DFT results

Within PBEsol, LaScAl2O6 (Imm2) (at 3 GPa) (remark: without LO-TO splitting) is found to have an ω_max(Γ) of 765 cm⁻¹. RbAl3C5 (Amm2) was studied in PBEsol, where its volume equals 21.1 A^3/atom. Within PBEsol, Pb4HgS4Se (Cm) is found to have a CBM effective mass of 0.21 m_e. Within r2SCAN, BaHgPb (No. 12) (ε_biax = +4.5% in the (001) plane, all other strains zero) is found to have a mean nearest-neighbour distance of 3.266 Å, a distance from lead to the closest atom in its first coordination shell of 3.155 Å and a longest Pb bond length in the first coordination shell of 3.388 Å. Within vdW-DF, B1 zirconium nitride (+1.5% biaxial strain parallel to (110)) is found to have a volume of 12.8 A^3/atom. Experiment gives unstrained ZrN (Fm-3m) a volume of 11.99 Å³/atom (diffraction). Sr2SnTiO6 (No. 225) (under 10 GPa) was studied in PBE, where its volume equals 12.3 A^3/atom. InGaS2 (No. 164) was studied in r2SCAN+rVV10, where its volume equals 23.9 A^3/atom. B2NSb (No. 44) (fixed B2NAs cell) was studied in rev-vdW-DF2 (remark: doubtful), where its DOS within ~0.4 eV of E_F equals 0.213 states/eV per atom.